First-principles data

With r2SCAN meta-GGA, we obtain for Ba7CaMn4Fe4O24 [R3m] a net magnetization of 0.55 μB/atom.
Calculations on H in an interstitial position (H_i) in zinc cyanamide [I-42d, tetragonal] with the study of a defect (r2SCAN, against HSE06's band edges) yield an E_form (mid-gap Fermi level, growth conditions favoring the defect) of 1.73 eV.
With the study of adsorption in HSE06+D4 (starting from r2SCAN's structures), we obtain for the (010) surface of ε-VO(PO4) [Cc] an E_ads of CO (HSE06+D4) of -0.90 eV.
Calculations on CdMg2O3 [P-3m1, trigonal] with r2SCAN+rVV10 yield a shear modulus of elasticity of 93 GPa and an E-modulus of 233 GPa.
Calculations on SnAl2O4 [Ama2, orthorhombic] with r2SCAN meta-GGA yield a self-trapped electron level depth of 2.14 eV and an electron self-trapping energy of 0.61 eV.
Calculations on Y5Ge4 [Pnma, orthorhombic] with DFT (PBEsol) yield a shear modulus of elasticity of 34 GPa and an E-modulus of 90 GPa.
Calculations on Bi4Se3 [R-3m, rhombohedral] with r2SCAN+D4 yield a density ρ of 8.16 g/cc, a formation energy with respect to competing phases of 9 meV atom⁻¹ and an electronic DOS g(EF) of 0.09 per eV per atom.
Calculations on the (30-31) facet of WC-type ruthenium monoboride with r2SCAN+rVV10 yield a γ_surf of 3.50 J/m².
Calculations on the (10-10) facet of SbTe2 [P-3m1, trigonal] with r2SCAN+D4 yield a γ_surf of 0.20 J/m².
Calculations on BaLi2Te2 [P-3m1, trigonal] with TASK yield a calculated offset of the lowest direct gap above the band gap from the TASK meta-GGA of 0.41 eV.
With r2SCAN+U, we obtain for Mo16Y15PrO48 [Cm, monoclinic] (remark: 4f moments left out) a net magnetization of 0.00 μB/atom.
With DFT (PBEsol), we obtain for Ir2CsO6 [Fd-3m, cubic] a site magnetic moment (max.) of 0.11 μ_B, a μ_0M_s of 0.06 T and a magnitude of the spin polarization at the Fermi level of 6 %.
With DFT (PBEsol), we obtain for Bi3Sr5 [P6_3/mcm, hexagonal] a mean atomic volume of 37.1 Å3/atom.
With r2SCAN meta-GGA, we obtain for the (213) facet of WNb4Si3 [I4/mcm, tetragonal] a γ_surf of 2.37 J/m².
Calculations on GaCsP [P2_1/c, monoclinic] with HSE06 hybrid DFT yield a calculated minimum direct energy gap of 1.63 eV.
With HSE06 hybrid DFT, we obtain for Na2O [Fm-3m] a mean atomic volume of 13.9 Å3/atom. In experiments on it, the volume is 14.25 Å³/atom (diffraction).
Calculations on Ga2Se5 [C2/m] with HSE06 hybrid DFT yield a calculated minimum direct energy gap of 2.08 eV.
With r2SCAN meta-GGA, we obtain for ordered AgGa0.5Al0.5O2 [P2/c, monoclinic] a net magnetization of 0.00 μB/atom.
Calculations on the (01-13) facet of Zr2YN3 [P-3m1, trigonal] with r2SCAN+rVV10 yield a γ_surf of 2.04 J/m².
With PBEsol, with the gap widened to HSE06's, we obtain for corundum-type indium oxide [R-3c, rhombohedral] (carriers: electrons) a high-frequency dielectric constant with the band gap corrected to the HSE06 value of 4.3 and an ε_static (Eg widened to the HSE06 value) of 12.2.
Calculations on C on S's site in Mg2ZnS3 [Cc] with the study of a defect (r2SCAN, against HSE06's band edges) yield an E_form (mid-gap Fermi level, growth conditions favoring the defect) of 4.40 eV.
With r2SCAN+rVV10, we obtain for Zn3Rh2Li [Cmmm, orthorhombic] a net magnetization of 0.00 μB/atom.
Calculations on CuAsTe [Pnma, orthorhombic] with DFT (PBEsol) yield a heat of formation of 0.00 eV per atom.
Calculations on Co3Sc2Si [P6_3/mmc, hexagonal] with r2SCAN+rVV10 yield an elongation of the Wulff shape of 1, a particle flatness (Wulff model) of 1.09, a Wulff-shape surface energy Σγ_hkl A_hkl/ΣA_hkl of 2.252 J/m², a formation energy E_f of 5 nm NPs of -0.285 eV per atom and an equilibrium morphology sphericity of 0.97.